Simulation summary

Task: estimate the r²SCAN result for V4TiC5 (space group R-3m, no. 166) (at p = 3 GPa).
Answer: change in volume -0.948 %

Task: estimate the TASK result for MoSiGe (space group P3212, no. 153) (ε_biax = +1.5% in the (11-20) plane, all other strains zero) (remark: doubtful: the gap is so narrow that the bands may be crossed or inverted).
Answer: computed band gap 0.14 eV

Task: estimate the r²SCAN result for ScAl3BN5 (space group R3m, no. 160).
Answer: hole mass (harmonic mean over directions) 0.678 m_e

Task: estimate the DFT-LDA result for Fe2AlB2 MAB phase.
Answer: density of states within about 0.2 eV of the Fermi level 0.644 states/eV per atom, spin polarisation near the Fermi level -8.43 % and largest spin moment on one atom 1.043 μB
As measured, it has an ordered moment of 1.19 μB (powder, for Fe, 2 K, saturation magnetization per Fe atom).

Q: What does HSE give for CsLaSTe (space group R3m, no. 160) ((0001) plane strained biaxially by -1.2%)?
A: The lattice constant a is 4.462 Å, the lattice constant c is 25.78 Å, the density is 4.834 g/cm³, the mean distance to the nearest neighbour is 3.178 Å, the shortest distance from La to its first shell of neighbours is 2.930 Å and the longest distance from La to its first shell of neighbours is 3.215 Å.

Task: estimate the OFR2 result for Sc5Ag4Sn (space group P4/mmm) (on the lattice of Sc5Ag4Al) (remark: doubtful: the average over energy may be far from the value at the Fermi level itself, and can even change the other way).
Answer: density of states within about 0.2 eV of the Fermi level 0.811 states/eV per atom

Task: estimate the DFT-LDA result for Bi2SbSe4 (space group Imma, no. 74).
Answer: density of states within about 0.4 eV of the Fermi level 0.344 states/eV per atom

Q: What does HSE give for Cd5S3Te2 (space group Imm2) (+0.75% biaxial strain in the (010) plane)?
A: The volume is 29.3 Å³ per atom.

Q: What does GGA-PBEsol give for tetragonal CaTiO3 (space group I4/mcm, no. 140) (uniaxially strained by -2.25% along [001]) (remark: doubtful)?
A: The mean electron effective mass is 0.71 electron masses.

Q: What does r²SCAN give for Cs2RhCl5 (space group P4/mmm, no. 123) (remark: doubtful)?
A: The spin polarisation near the Fermi level is -43.45 %.

Task: estimate the GGA-PBEsol result for MnNi3S4 (space group P-43m).
Answer: Poisson's ratio (Hill average) 0.312, longitudinal speed of sound in a polycrystal 5.084 km/s, transverse speed of sound in a polycrystal 2.659 km/s and elastic Debye temperature 349.5 K

Task: estimate the r2SCAN+rVV10 result for C5N4 (space group R3c, no. 161).
Answer: onset of strong absorption (10 per μm) 6.351 eV, reflectance at 589 nm 7.940 %, refractive index at 589 nm 1.785, extinction coefficient at 589 nm 0.000, refractive index at 193 nm 2.757 and extinction coefficient at 193 nm 0.204

Task: estimate the DFT-LDA result for TlSb2 (space group P6/mmm, no. 191) (remark: doubtful).
Answer: mean Fermi velocity 10.34 10⁵ m/s

Task: estimate the HSE result for PtPdHgIn (space group Pmmm, no. 47) (remark: doubtful: it includes the strain energy of another functional's geometry).
Answer: formation energy -0.45 eV per atom

Q: What does DFT-LDA give for LiCa2AgCl6 (space group R3) (at 2 GPa)?
A: The computed band gap is 3.74 eV.

Q: What does vdW-DF3-opt2 give for PtAu4Li4 (space group I4/mmm) (remark: doubtful: it includes the strain energy of another functional's geometry)?
A: The formation energy is -0.50 eV per atom.